First-principles data

1. NiAg3Cu2Al8 (space group Pm, No. 6): PBEsol (remark: doubtful: the k-mesh, or the interpolation on it, may be too coarse) lattice constant a 4.982 Å, lattice constant b 2.841 Å
2. HfNiP (space group P6_3/mmc, No. 194), (11-20) slab, 3.7 Å film: PBEsol work function 4.28 eV
3. TaNb2MoS8 (space group Pmm2, No. 25), neutral Nb-site vacancy (site 1 of 2), 24-atom cell: r2SCAN+D3(BJ) mean outward shift of the defect site's first shell of neighbours 0.060 Å, largest shift of a host atom 0.118 Å
4. InGaP2 (space group Cm), (010) surface, 4.0 Å film: HSE06 calculated band gap 2.54 eV; vs measured: bulk InGaP2 (alloy, F-43m): band gap 1.9 eV (295 K)
5. L21 TiPd2Al, (110) slab, 10.9 Å film: PBEsol surface energy 1.67 J/m2
6. strontium metasilicate (space group Pm-3m, No. 221), Si-site Ge, 1 in 8: HSE06 calculated widest gap near the Fermi level 4.137 eV, calculated gap between filled and empty levels 4.137 eV
7. SrNi4In2 (space group I4/mcm, No. 140), (101) slab, 11.0 Å film: r2SCAN mean distance to the nearest neighbour 2.523 Å, distance between the film's outermost nuclei 10.21 Å, shortest distance between two atoms 2.268 Å
8. InGaAlP3 (space group Cc, No. 9): v2-sregTM hole mass (harmonic mean over directions) 0.273 m_e